PBEsol predicts that the (11$\bar{2}$0) CdHgSSe surface (R3m, No. 160) (8.5 Å thick) has a mean nearest-neighbour distance of 2.511 Å, a film thickness t from the outermost nuclear positions of 6.939 Å and a minimum interatomic distance of 2.476 Å.

MACE-MPA-0 (machine-learned potential) predicts that PdNi3GeSi (P21/m) (remark: without LO-TO splitting) has an ω$_{max}$(Γ) of 354 cm-1.

Stillinger-Weber (force field) gives CdSe$_2$Te$_2$Zn$_3$ (Cmm2, No. 35) a bulk modulus B$_0$ of 64 GPa.

LDA predicts that indium substituting for silicon (In$_{Si}$) (site 1 of 8) in C$_7$GeSi$_8$ (Pm, No. 6) (1 out of 16) (remark: doubtful: it includes the strain energy of another functional's geometry) has a substitution energy E$_{sub}$ of 1.19 eV.

LDA gives MoCo2B4 (Immm) a DOS near E$_F$ (about ±0.2 eV) of 0.257 states/eV per atom.

PBEsol predicts that SSe$_3$Te$_2$Zn$_6$ (C2, No. 5) has a formation energy from the elements of -0.58 eV/atom.

PBEsol gives zinc blende titanium monocarbide a calculated direct gap E$_g$,dir of 0.356 eV.

MACE-MPA-0 (machine-learned potential) gives LuN$_2$Ti (P4/mmm, No. 123) a lowest Γ-point phonon frequency excluding acoustic modes (imaginary reported as negative) of 157.8 cm-1.

PBEsol+SOC gives the (111) facet of rhodium metal (Rh) (10.9 Å thick) a density of states at the Fermi level of 1.575 states/eV per atom.

HSE06@PBE predicts that a neutral sulfur interstitial (S$_{i}$) in strontium disulfide (SrS$_2$) (I4/mcm, No. 140) (simulation box of 24 atoms) has a calculated largest spacing between adjacent energy levels near the Fermi level of 2.386 eV and a calculated HOMO-LUMO gap of 2.386 eV. Experiment gives SrS2 (C2/c) a band gap of 2.47 eV (nanostructure, diffuse reflectance).

HSE06@PBE gives the (100) AsGa$_6$P$_5$ surface (C2, No. 5) (5.9 Å thick) a calculated direct gap E$_g$,dir of 1.004 eV.

PBE gives antimony substituting for tin (Sb$_{Sn}$) in ordered Si$_{0.5}$Ge$_{0.375}$Sn$_{0.125}$ (P1, No. 1) (1 out of 4) a calculated largest spacing between adjacent energy levels near the Fermi level of 0.223 eV and a calculated HOMO-LUMO gap of 0.000 eV.

r2SCAN gives a (001) surface slab of iron (Fe) (thickness ~14 Å, Co replacing the outermost Fe atoms) a magnetization M of 2.44 Bohr magnetons per atom.

HSEsol gives the (010) Al$_5$As$_3$PSb surface (Imm2, No. 44) (8.2 Å thick) a calculated direct gap E$_g$,dir of 1.839 eV.

PET-OMAD-S (machine-learned potential) gives anhydrite (calcium sulphate) a mean atomic volume of 12.6 Å³/atom. When it is measured, the volume is 12.73 Å³/atom (diffraction).

PBE predicts that Ge$_6$Mn$_6$Y (P6/mmm, No. 191) has a mass density of 7.505 g cm⁻³, a mean nearest-neighbour distance of 2.548 Å, an a-axis length of 5.173 Å, a unit cell dimension c of 8.155 Å and an average nearest-neighbor distance around Ge (CN = 6) of 2.575 Å. Measurements on it find a = 5.233, c = 8.153 Å.

PBE+D3(BJ) predicts that willemite-II Si3N4 (I-43d) has a calculated largest spacing between adjacent energy levels near the Fermi level of 4.138 eV and a calculated HOMO-LUMO gap of 4.138 eV. As measured, Si3N4 (amorphous) has a band gap of 5.0 eV (stoichiometric).

PBEsol gives the (001) tetragonal molybdenum digermanide surface (12.3 Å thick) a DOS near E$_F$ (about ±0.2 eV) of 0.644 states/eV per atom.

PBE predicts that the (100) surface of BaYAs (I4/mmm) (8.9 Å film) has a DOS near E$_F$ (about ±0.2 eV) of 1.066 states/eV per atom.

r2SCAN gives the (100) surface of Co2GeSi (C2/m) (11.6 Å film) (remark: doubtful: it includes the strain energy of another functional's geometry) a surface energy σ of 1.89 J m⁻².

HSE06@PBE predicts that a neutral missing oxygen atom (v$_{O}$) (next to 1 Ga and 2 Ge) in α-Ga$_4$GeO$_8$ (simulation box of 26 atoms) has a calculated largest spacing between adjacent energy levels near the Fermi level of 3.411 eV and a calculated HOMO-LUMO gap of 3.411 eV.

PBE gives the (11$\bar{2}$0) Ge$_2$PbSi surface (R3m, No. 160) (8.5 Å thick) a surface energy σ of 0.57 J m⁻².

LDA gives a neutral missing lead atom (v$_{Pb}$) in lead(II) bromide (PbBr$_2$) (P6$_3$mc, No. 186) (24-atom simulation cell, Br-rich chemical potentials) an E$_{form}$ of 0.37 eV.

PBE+D3 gives the (110) facet of orthorhombic tridymite (silicon dioxide) (C222$_1$, No. 20) (13.2 Å thick) (remark: doubtful: it includes the strain energy of another functional's geometry) a surface energy σ of 1.87 J m⁻². In experiments on SiO2 (phase not stated), the mean surface energy is 0.2577 J/m² (powder, filler surface in air, sum of dispersion and polar components, gravimetric wetting measurement).